Computed values

crystal; space group; method; lattice constant a [Å]; lattice constant c [Å]; experiment
Ti2InC; P63/mmc, no. 194; PBE; 3.144; 14.214; a = 3.134, c = 14.077 Å (polycrystal, X-ray diffraction)